Simulation summary

| Crystal | Space group | Method | Atomic volume [A^3/atom] | lab value |
|---|---|---|---|---|
| BaNpO2(PO4)·H2O | P21/c, no. 14 | DFT (r2SCAN) | 13.0 | volume 13.16 Å³/atom (diffraction) |
| Y4GeTe2S | P2/m, no. 10 | r²SCAN+rVV10 | 26.1 | - |
| Pt9In2Al | P4/mmm | DFT (r2SCAN) | 15.7 | - |
| La2YGe2 | C2/m, no. 12 | DFT (r2SCAN) | 28.4 | - |
| LaCeCuS4 | P21/m | DFT (r2SCAN) | 21.7 | - |
| Sc3Fe4Ge4 | Immm, no. 71 | DFT (r2SCAN) | 15.9 | - |
| Ti2CrNiRh2Al2 | P-4m2, no. 115 | DFT (r2SCAN) | 13.7 | - |
| SrAgZn2F8 | I-4, no. 82 | DFT (r2SCAN) | 13.4 | - |
| Zr6Zn23Si | Fm-3m, no. 225 | DFT (r2SCAN) | 15.4 | - |
| Sc12TiIn3 | P4/mmm | DFT (r2SCAN) | 23.1 | - |
| U2NpN6 | C2/m, no. 12 | DFT (r2SCAN) | 12.2 | - |
| V2Fe3Zn | P4/mmm, no. 123 | DFT (r2SCAN) | 12.5 | - |
| Zr3Cu2Zn4 | Cccm | DFT (r2SCAN) | 16.5 | - |
| CsIF4 | I4/mcm | DFT (r2SCAN) | 23.9 | - |
| Tl3Cu2HgF9 | C2, no. 5 | r²SCAN+U | 15.4 | - |
| Na2AgBi | Cmcm, no. 63 | r²SCAN+rVV10 | 26.8 | - |